Task: estimate the HSE06 result for CuPN2 (I-42d) (-2.4% biaxial strain in the (110) plane).
Answer: calculated minimum vertical band gap 3.612 eV

Q: What does TASK give for MgZrN2 (No. 166) (10 GPa)?
A: The calculated minimum vertical band gap is 2.799 eV.

Task: estimate the HLE17 result for In2AlGaS4 (No. 8) (under biaxial strain of +1% in the (010) plane, other dimensions fixed).
Answer: calculated minimum vertical band gap 2.197 eV

Task: estimate the rVV10 result for GeH2 (P43212).
Answer: calculated minimum vertical band gap 1.572 eV

Task: estimate the optB86b-vdW result for YSc2Ga2N5 (I4/mmm) (remark: doubtful: the gap is so narrow that the bands may be crossed or inverted).
Answer: calculated minimum vertical band gap 0.152 eV

Q: What does DD-RSH-CAM give for ZnCd2C3N6 (No. 12) (ε_biax = +2% in the (010) plane)?
A: The calculated minimum vertical band gap is 4.585 eV.

Task: estimate the HSE06 result for ZnHg3Se2Te2 (No. 35) (in the CdHg3Se2Te2 lattice).
Answer: calculated minimum vertical band gap 0.237 eV

Task: estimate the TASK result for 8H-silicon carbide (ε_biax = +1% in the (0001) plane).
Answer: calculated minimum vertical band gap 3.654 eV
Measurements on unstrained SiC (3C, F-43m) find a smallest direct gap of 6.0 eV (298 K).

Q: What does PBEsol give for NaSrIrH6 (No. 156)?
A: The calculated minimum vertical band gap is 2.585 eV.

Task: estimate the HSE12s result for Be2SSe (P-4m2).
Answer: calculated minimum vertical band gap 3.621 eV

Task: estimate the HSE12s result for Si2S3O (No. 5) (ε_biax = +1% in the (010) plane).
Answer: calculated minimum vertical band gap 4.577 eV, strain energy Es 1.165 meV per atom and direction-averaged in-plane stress σip (positive for tension) 0.890 GPa

Q: What does HSE06 give for BaLiBSe3 (No. 12) (6 GPa)?
A: The calculated minimum vertical band gap is 2.089 eV.

Q: What does HISS give for MoO3-II (P21/m) (+3% biaxial strain in the (001) plane)?
A: The calculated minimum vertical band gap is 5.211 eV.
In the lab, MoO3 (orthorhombic alpha-MoO3, Pnma) shows a smallest direct gap of 3.2 eV (nanostructure, diffuse reflectance spectroscopy).

Task: estimate the v2-sregTM result for rock-salt SrO (Fm-3m) (-2.4% uniaxial strain along [111], other dimensions held).
Answer: calculated minimum vertical band gap 3.292 eV
In the lab, unstrained SrO (NaCl type, Fm-3m) shows a smallest direct gap of 5.79 eV (single crystal, 2 K, direct gap at X point).

Q: What does evGW0@r²SCAN give for chalcopyrite silver gallium selenide (No. 122)?
A: The calculated minimum vertical band gap is 1.373 eV.
Experimentally, it has a band gap of 1.8 eV (chalcopyrite, 298 K).

Q: What does HSE06 give for Ga3Al2As3P2 (No. 8)?
A: The calculated minimum vertical band gap is 2.182 eV.